vdW-DF2 predicts that lithium hexafluorosilicate (Li2SiF6) in P-31m, no. 162 has a mean electron mass of 0.73 m_e. HSE predicts that CdZn2S2Se in I-4m2, no. 119 (at 3 GPa) has a calculated band gap of 2.59 eV. DSH gives gallium phosphate (GaPO4) in I-4, no. 82 (+1% [110] uniaxial strain) a calculated smallest direct gap of 10.01 eV. Measurements on unstrained GaPO4 (P3121) find a band gap of 7.1 eV. MN12-SX predicts that ScAuO2 in R-3m, no. 166 (+3% isotropic strain within the (0001) plane) has a calculated smallest direct gap of 3.212 eV. optB88-vdW gives Cu3Au-type MnNi3 (uniaxial ε_[110] = +2%, ε⊥ = 0) a density of states within about 0.2 eV of the Fermi level of 1.074 states/eV per atom, a mean Fermi velocity of 2.479 10⁵ m/s, a spin polarisation near the Fermi level of 1.75 %, a largest spin moment on one atom of 3.220 μB, an energy relative to the unstrained cell of 4.123 meV/atom and a uniaxial stress, positive in tension of 5.730 GPa. In experiments on unstrained MnNi3 (Cu3Au type, ordered, Pm-3m), the ordered moment is 3.18 μB (for Mn, 298 K, neutron diffraction). r²SCAN gives AlGa3P3Sb in P3m1 a volume of 22.3 Å³/atom. PBEsol+DMFT gives W3VCN in Imm2, no. 44 (+1.5% isotropic strain within the (010) plane) a largest lasting moment of a d shell in the paramagnet of 0.158 μB, a largest instantaneous moment of a d shell of 1.805 μB and a mass enhancement of the quasiparticles of 1.123. HLE17 predicts that TeO3 in R-3c (+2.4% biaxial strain in the (0001) plane, other dimensions held) has a calculated band gap of 1.33 eV. In experiments on unstrained TeO3 (VF3-type rhombohedral (phase I, beta-TeO3), R-3c), the band gap is 3.25 eV (powder). HSE06+D3(BJ) gives scandium(III) sulfide (Sc2S3) in P-3m1, no. 164 a calculated band gap of 2.48 eV. As measured, Sc2S3 (Fddd) has a band gap of 2.8 eV. MS-B86bl gives Lu2ZnTiO6 in R-3, no. 148 a volume of 12.0 Å³/atom. PET-OMat-S+D3(BJ) (machine-learned potential) predicts that LiCuHfBr6 in R3 (+2.25% shear strain between [1-100] and [0001]) (remark: without LO-TO splitting) has a top optical phonon of 258 cm-1. HSE06+D3(BJ) gives Hf2ZrTiS4Se4 in C2/m a calculated band gap of 0.69 eV. GGA-PBEsol gives zinc metagermanate ilmenite (-1.5% isotropic strain within the (11-20) plane) a lowest optical phonon at the zone centre (negative if imaginary) of 133.1 cm⁻¹, a mean electronic relative permittivity of 4.432 and a long-wavelength refractive index (mean over directions) of 2.105. GGA-PBEsol gives LaHgO6I in P312, no. 149 (remark: without LO-TO splitting) a top optical phonon of 687 cm-1. LAK predicts that Cd2Hg2ZnS5 in Imm2, no. 44 (remark: doubtful: it includes the strain energy of another functional's geometry) has an energy of formation of -0.60 eV/atom. r²SCAN gives Ti3Pd in I4/mmm a calculated band gap of 0.00 eV. DD-r2SCANH gives Cd2Ge2AsP3 in C2 (-2% uniaxial strain along [100]) a calculated smallest direct gap of 1.368 eV. r²SCAN predicts that TaNiCo2Cu2 in Imm2, no. 44 has an energy of formation of 0.06 eV/atom. r²SCAN predicts that Hf4SnPbAs6 in I-42m (+0.8% biaxial strain in the (100) plane) (remark: doubtful) has a density of states within about 0.4 eV of the Fermi level of 0.391 states/eV per atom. r²SCAN predicts that Ga2S2Te in I41md, no. 109 (-0.75% isotropic strain within the (110) plane) has an energy relative to the unstrained cell of 0.549 meV/atom and a mean in-plane stress, positive in tension of -0.450 GPa. HSE predicts that Cs4BeBi2 in R-3m, no. 166 has a volume of 53.3 Å³/atom. GGA-PBEsol gives CuRh3 in I4/mmm, no. 139 (in the IrRh3 lattice) a resistivity times mean free path, ρλ (in the basal plane) of 5.283 10⁻¹⁶ Ω m² and a resistivity times mean free path, ρλ (along c) of 10.74 10⁻¹⁶ Ω m². MACE-MPA-0 (machine-learned potential) gives Ba2ScO3Cl in P4/nmm, no. 129 (remark: without LO-TO splitting) a top optical phonon of 598 cm-1. HSEsol gives Ti2Ir2RhPt3 in Fmmm a density of states within about 0.4 eV of the Fermi level of 0.372 states/eV per atom, a highest zone-centre vibration of the computed cell of 254.8 cm⁻¹ and an energy of mixing from TiIrPt2 and TiIrRh2 in the P4/mmm structure of -26.53 meV/atom. r²SCAN gives NbIr2 in I4/mmm, no. 139 a density of states within about 0.2 eV of the Fermi level of 1.327 states/eV per atom and a mean Fermi velocity of 2.939 10⁵ m/s. BEEF-vdW predicts that Ga2NP in P3m1 (remark: without LO-TO splitting) has a top optical phonon of 597 cm-1. MS2 gives CGe4Si in P3m1, no. 156 an energy of formation of 0.44 eV/atom. HISS+SOC predicts that Pb3CdTe4 in Pmmm, no. 47 (+2% isotropic strain within the (001) plane) has a volume of 33.3 Å³/atom. HSE predicts that Nb3HfCN3 in I4mm, no. 107 has a density of states within about 0.2 eV of the Fermi level of 0.386 states/eV per atom. r²SCAN predicts that BaSr4N2Se2 in C2/m, no. 12 has a density of 4.532 g/cm³, a mean distance to the nearest neighbour of 2.673 Å, a lattice constant a of 14.18 Å, a lattice constant b of 5.226 Å, a β of the conventional cell of 124.6 ° and a mean distance from the Se site to its 7 nearest neighbours of 3.222 Å. PET-MAD-S 1.6 (machine-learned potential) gives CuAsO4 in I-4, no. 82 a lowest optical phonon at the zone centre (negative if imaginary) of 172.7 cm⁻¹, a mean lattice thermal conductivity at 300 K of 12.16 W/(m K), a lattice thermal conductivity across the c axis at 300 K of 15.30 W/(m K), a lattice thermal conductivity along the c axis at 300 K of 5.874 W/(m K) and a mean lattice thermal conductivity at 300 K with a single isotope of each element of 12.20 W/(m K). GGA-PBEsol gives Pd2In in Fd-3m, no. 227 a bulk modulus of 137 GPa.